DFT results

- alpha-Nb2C in Pnma: r2SCAN+rVV10 unit-cell parameter a 10.953 Å, b 3.087 Å, unit-cell edge length c 4.966 Å
- KPb2Cl5 in P21/c: AM05 (remark: it relaxed far from the starting structure) cell volume per atom 28 Å3/atom [experiment: volume 27.44 Å³/atom (diffraction)]
- monoclinic Li2In2SiS6 in Cc: revPBE cell volume per atom 24 Å3/atom [experiment: volume 21.87 Å³/atom (296 K, diffraction)]
- monoclinic K3CdB5O10 in P21/c: BLYP (remark: it relaxed far from the starting structure) theoretical minimum direct band gap 3.60 eV
- CaI2 in P-3m1: HSEsol theoretical minimum direct band gap 5.20 eV
- covellite CuS: r²SCAN unit-cell parameter a 3.775 Å, unit-cell edge length c 16.375 Å [experiment: a = 3.8 Å]
- defect stannite HgIn2Te4: GGA-PBE unit-cell parameter a 6.320 Å, unit-cell edge length c 12.949 Å [experiment: a = 6.186, c = 12.37 Å (defect stannite)]
- TiNiSb in F-43m: r2SCANh cell volume per atom 17 Å3/atom [experiment: volume 16.87 Å³/atom (diffraction)]
- β-NbPt3: rVV10 cell volume per atom 16 Å3/atom [experiment: volume 15.35 Å³/atom (diffraction)]
- cubic spinel Ge3N4: AM05 orientation-averaged shear modulus G 169 GPa, orientation-averaged Young's modulus 408 GPa, aggregate Poisson's ratio 0.208, elastic tensor component C11 378 GPa, elastic tensor component C12 160 GPa, elastic tensor component C13 160 GPa [experiment: shear modulus 188 GPa (laser ultrasonics)]
- cubic Laves phase LaAl2: HSEsol unit-cell parameter a 8.078 Å [experiment: a = 8.149 Å (powder XRD)]
- cubic MgNi3C in Pm-3m: r2SCAN0 formation energy from the elements 0.0 eV/atom